hcp Zn (P6₃/mmc, hexagonal); DFT-PBEsol; volume per atom: 13.9 Å3/atom; vs observed: volume 15.21 Å³/atom (diffraction)
La₂Si₂O₇ (Fd3̄m, cubic), -2.4% uniaxial strain along [001]; r2SCAN+rVV10; volume per atom: 11.2 Å3/atom; vs observed: unstrained La2Si2O7 (P-1): volume 13.17 Å³/atom (diffraction)
Na₆PBi (P6̄m2, hexagonal), +0.75% biaxial strain in the (0001) plane; PET-OMAD-S (machine-learned potential); volume per atom: 27.3 Å3/atom
Ga₃AsSb₂ (I4̄m2, tetragonal), -1.2% uniaxial strain along [001]; MACE-MPA-0+D3(BJ) (machine-learned potential); volume per atom: 26.6 Å3/atom
A15 Nb3Os (Pm-3n); PET-OMAD-S (machine-learned potential); volume per atom: 16.8 Å3/atom; vs observed: volume 16.79 Å³/atom (diffraction)
SrPd2Ge2 (I4/mmm); DFT (LDA); volume per atom: 18.9 Å3/atom
ZrTe2 (P-3m1), -2% biaxial strain in the (0001) plane; PBE+D3(BJ); volume per atom: 27.2 Å3/atom
theta-Al₂O₃; DFT-PBEsol; volume per atom: 9.4 Å3/atom; vs observed: volume 9.37 Å³/atom (diffraction)
CSi₃ (Pmn2₁, orthorhombic); GFN1-xTB (tight binding); volume per atom: 16.1 Å3/atom
CsHg₄As₃ (P4/mmm, tetragonal); DFT-PBEsol; volume per atom: 25.9 Å3/atom
ordered Ga₀.₅Al₀.₅Sb (P3m1, trigonal); DFT-PBEsol; volume per atom: 28.9 Å3/atom
YSc₂Al₂N₅ (R3m, rhombohedral); DFT-PBE; volume per atom: 10.9 Å3/atom